According to SevenNet-0 (machine-learned potential), Tl2Ga2P2SbAs (Pmm2) (remark: doubtful: it relaxed to a cell whose proportions differ from the given one's by over 8%) has a volume per atom of 28 Å³ per atom. According to r2SCAN, rhombohedral Ti₂TaNbCo₈ (R3m) (at a pressure of 7.5 GPa) has a volume per atom of 12 Å³ per atom. At the HSE06@PBE level, cubic Mg₃ZnO₄ (Pm3̄m) (at a pressure of 15 GPa) shows a calculated band gap of 4.8 eV. At the EAM (force field) level, Co2NiCu2 (R3m) (-0.5% biaxial strain in the (0001) plane) shows a volume per atom of 11 Å³ per atom. At the PBEsol level, orthorhombic La-123 (Pmmm) (-0.8% isotropic strain within the (001) plane) shows a first-shell O bond distance (max.) of 1.958 Å and a relative change in the (001) interplanar spacing of 0.671 %. At the PBEsol level, Re2RuPtSi2 (Pmn21) (+1.6% biaxial strain in the (010) plane, other dimensions held) shows an average nearest-neighbour interatomic distance of 2.384 Å, a minimum first-shell coordination distance d_min of Re of 2.437 Å and a first-shell Re bond distance (max.) of 2.606 Å. According to PBEsol, cubic barium zirconate (starting from the P4mm structure) has a static ε_r of 75. Experiment gives it a static permittivity of 40 (cubic perovskite, ceramic, 10 K, dielectric spectroscopy). At the PBE+D3(BJ) level, monoclinic InVTe₄ (P2/m) (+0.75% isotropic strain within the (001) plane) shows a net magnetic moment μ of 0.1 μB per atom. According to AM05, Ta (Im-3m) has a density of states N(E) averaged over approximately E_F ± 0.2 eV of 1.294 states/eV per atom, an average band velocity magnitude at E_F of 6.169 10⁵ m/s, a Drude plasma energy ħω_p averaged over directions of 9.098 eV and a direction-averaged ρλ of 4.128 10⁻¹⁶ Ω m². Experimentally, it has a plasma energy of 6.2 eV. At the PBE level, tetragonal HZO (I4₁md) (remark: doubtful: it includes the strain energy of another functional's geometry) shows a formation enthalpy of -3.4 eV per atom. According to PBE+D3(BJ), Ti2P2As3Cl3 (Cm) has a theoretical density of 3.954 g/cc, an average nearest-neighbour interatomic distance of 2.317 Å, a lattice constant a of 6.391 Å, a b-axis lattice constant of 10.74 Å, a lattice constant c of 6.218 Å and a conventional unit cell angle β of 105.8 deg. According to Stillinger-Weber (force field), Cd3ZnSe2Te2 (P3m1) (-4.5% uniaxial strain along [0001], other dimensions held) has a lowest optical phonon frequency at Γ (imaginary shown as negative) of 43.32 cm-1. According to r2SCAN, orthorhombic Nb₃HfO₈ (Immm) has a formation enthalpy of -3.0 eV per atom. According to LDA, Mo2S2SeTe (P3m1) (+0.5% biaxial strain in the (0001) plane) has a lowest optical phonon frequency at Γ (imaginary shown as negative) of 28.95 cm-1. According to MACE-MPA-0 (machine-learned potential), Pb4S2SeTe (Pm) (remark: doubtful: it includes the strain energy of another functional's geometry) has a formation enthalpy of -0.5 eV per atom. According to GFN1-xTB (tight binding), cubic aluminum phosphide ([110]–[001] shear strain: +2.25%) (remark: without LO-TO splitting) has a highest Γ-point phonon frequency of 376 cm-1. In the lab, unstrained AlP (F-43m) shows a zone-centre TO phonon of 54.6 meV (300 K). According to MACE-MPA-0 (machine-learned potential), monoclinic LuScTa₂O₈ (C2) has a volume per atom of 12 Å³ per atom. At the rev-vdW-DF2 level, monoclinic Cd₄AsPCl₂ (Pm) (ordered Pm structure with 46% unlike-atom pairs) shows a calculated band gap of 0.0 eV. According to MS2, rhombohedral As₂SeTe₂ (R3̄m) has a m_h* (harmonic average over directions) of 0.113 m_0. According to PBEsol, cubic hafnium silicate (F4̄3m) has a calculated band gap of 4.9 eV. In experiments on HfSiO4 (amorphous), the band gap is 6.0 eV. At the PBE level, WGeSi (I4mm) (-3% biaxial strain in the (001) plane) shows a calculated band gap of 0.0 eV. At the PBE level, a two-dimensional (2D) nanosheet of zinc indium sulfide (isotropic in-plane strain of -2.4%) shows a lowest optical phonon frequency at Γ (imaginary shown as negative) of 18.72 cm-1. According to rVV10, WPtS2Se2 (C2/m) (at 1 GPa) has a volume per atom of 21 Å³ per atom. According to PBEsol, trigonal Ti₄In₂NO (P3̄m1) has a theoretical density of 6.686 g/cc, an average nearest-neighbour interatomic distance of 2.298 Å, a lattice constant a of 3.052 Å, a lattice constant c of 13.89 Å and a mean bond length between the N site and its 6 nearest neighbours of 2.079 Å.